K2CoMn2S4 (Ibam) by r2SCAN+rVV10 -> theoretical band gap 1.25 eV
PtNi₃N (Pm3̄m, No. 221) by r2SCAN -> magnetic moment 0.32 μ_B/atom
InBa₃Se₄Br (I4/mcm, No. 140) by r2SCAN+rVV10 -> theoretical density 5.45 g/cm³, E_compound − E_competing phases -3 meV per atom, cohesive energy per atom 4.39 eV atom⁻¹
calcium hexafluoroplumbate (CaPbF₆) (Fm3̄m, No. 225) by HSE06 -> magnetic moment 0.00 μ_B/atom
NaNi3F12 (R-3) by r2SCAN+U -> theoretical density 3.80 g/cm³
InHfPt₂ (P6₃/mmc, No. 194) by r2SCAN -> magnetic moment 0.00 μ_B/atom
Ta₃Mg₄Ca₂N₉ (P1, No. 1) by r2SCAN -> theoretical density 6.79 g/cm³, cohesive energy per atom 5.64 eV atom⁻¹
CaSr (Fd3̄m, No. 227) by r2SCAN -> largest atomic magnetic moment 0.13 Bohr magnetons, volume magnetization μ0M 0.05 T, abs(P(EF)) 14 %, energetic preference for ferromagnetism over the lowest-lying alternative ordering 14 meV per magnetic atom
OsK₂Cs₂O₄ (C2/m, No. 12) by r2SCAN -> formation energy from the elements -1.42 eV atom⁻¹
cuprostibite (dicopper antimonide) by r2SCAN+D4 -> formation energy from the elements 0.03 eV atom⁻¹ [measured: formation enthalpy = -12 kJ/mol, or -0.04 eV/atom (thermochemical compilation)]
Rb₃B₃F₄H₈ (Imm2, No. 44) by r2SCAN+D3 -> cell volume per atom 14.5 Å3/atom
Np₄Rb₃O₁₃ (Cmcm, No. 63) by r2SCAN -> cell volume per atom 15.6 Å3/atom